Calculated properties

- LiLaHfTiO6 (F-43m), at 2.5 GPa: r²SCAN theoretical minimum vertical band gap 2.926 eV
- Ni3S2 (R32), -0.8% uniaxial strain along [11-20]: PBEsol density of states N(E) averaged over approximately EF ± 0.2 eV 0.385 states/eV per atom, energy difference ΔE with respect to the unstrained lattice 0.433 meV atom⁻¹, axial stress under uniaxial loading (tensile positive) -1.290 GPa
- CuZnVO4 (P4122): PBE+U unit cell dimension a 5.988 Å, lattice parameter c 8.532 Å
- ordered Hf0.5Zr0.5S0.5Se1.5 (P3m1), -0.75% (0001) biaxial strain: PBE+D3(BJ) softest optical mode frequency at q = 0 (negative if unstable) 27.62 cm⁻¹
- LaY3O6 (Cm): PBEsol min. La–1NN distance 2.313 Å, longest La–neighbour distance in the first coordination sphere 2.725 Å
- MnZn4S5 (P3m1): PBEsol theoretical band-gap energy 0.4 eV
- Sr2ZrTiO6 (I4/m): PBEsol heat of formation -3.3 eV/atom
- InBP2 (P-4m2): SevenNet-0 (machine-learned potential) C44 33.59 GPa
- AlInGa2O6 (P-3m1): r²SCAN softest optical mode frequency at q = 0 (negative if unstable) 101.5 cm⁻¹
- NbP (I41md), +1.5% (110) biaxial strain: PBEsol volume 16 Å³ per atom
- ScZnInO4 (R3m), sheared by +1.5% between the [0001] and [1-100] axes: PBE mean nearest-neighbor separation 2.054 Å, min. O–1NN distance 1.985 Å, longest O–neighbour distance in the first coordination sphere 2.263 Å
- Ba3Zr2TiO9 (P4/mmm), +0.5% uniaxial strain along [110]: rigid-ion Morse (force field) volume 14 Å³ per atom
- t-ZrO2, (001) biaxial strain, ε∥ = +3.6%, ε⊥ = 0: HSE06@PBE theoretical band-gap energy 5.4 eV [observed: unstrained ZrO2 (tetragonal, P42/nmc): band gap 5.8 eV]
- ordered AlP0.75As0.25 (I-42m): GFN1-xTB (tight binding) softest optical mode frequency at q = 0 (negative if unstable) 100.7 cm⁻¹
- ordered Cd0.5Hg0.5O (P3m1): RPBE volume 19 Å³ per atom [observed: Cd0.5Hg0.5O (C2/m): volume 15.04 Å³/atom (diffraction)]
- WMoN2 (C2/m), +1% uniaxial strain along [010], other dimensions held: MACE-MPA-0 (machine-learned potential) energy difference ΔE with respect to the unstrained lattice 2.150 meV atom⁻¹, axial stress under uniaxial loading (tensile positive) 6.810 GPa